In experiments on unstrained CdSnO3 (perovskite), the band gap is 3.0 eV. According to PBEsol, cadmium metastannate (C2/m, #12) (+2% biaxial strain in the (010) plane) has a calculated band gap E_g of 0.3 eV.

According to B3LYP, SnHfSr₂O₆ (I4/m, #87) has a calculated band gap E_g of 5.9 eV.

At the PBE+D3 level, AuBr (P42/ncm) (+2.4% biaxial strain in the (001) plane) shows a calculated band gap E_g of 1.6 eV.

At the HSE06@PBE level, Li7NbO6 (R3) shows a calculated band gap E_g of 5.8 eV.

At the HSE06@PBE level, PtZrSe₄ (P2/c, #13) shows a calculated band gap E_g of 0.8 eV.

At the PBE0@PBE level, Zn10SSe8Te (Cm) (-3% biaxial strain in the (001) plane, other dimensions held) shows a calculated band gap E_g of 2.8 eV.

At the r²SCAN level, Pd₂AgCo₂Si₅ (P4mm, #99) shows a calculated band gap E_g of 0.0 eV.

At the PBE level, zinc silicon nitride (R3m, #160) shows a calculated band gap E_g of 0.8 eV.

According to LDA, GaAuSeTe (R3m, #160) has a calculated band gap E_g of 0.0 eV.

Experimentally, unstrained PtNb3 (A15, Pm-3n) has a band gap of 0 eV (a metal, no gap). At the PBE level, A15 PtNb₃ (+1.5% biaxial strain in the (111) plane) shows a calculated band gap E_g of 0.0 eV.

According to r²SCAN, Ni4SiGe3 (Pm) (+2% biaxial strain in the (001) plane) has a calculated band gap E_g of 0.0 eV.

According to AM05, LuFeTe3 (Pm-3m) (on the lattice of LaFeTe3) has a calculated band gap E_g of 0.0 eV.

According to PBE0@PBE, W₂TeO₉ (Cmmm, #65) (+3% shear strain between [001] and [010]) has a calculated band gap E_g of 2.9 eV.

According to PBEsol, CoLi₆Cl₈ (Fm-3m, #225) has a calculated band gap E_g of 0.0 eV.

When Mo0.25W0.75S2 (alloy, P63/mmc) is measured, the optical gap is 1.9 eV (1 layer, reflectance contrast at room temperature). At the PBE+D3(BJ) level, W3MoS8 (Imm2) (-4.5% uniaxial strain along [100]) shows a calculated band gap E_g of 0.9 eV.

At the PBEsol level, Ni₂RuSi₆ (P-3m1, #164) (+1.6% biaxial strain in the (0001) plane) shows a calculated band gap E_g of 0.0 eV.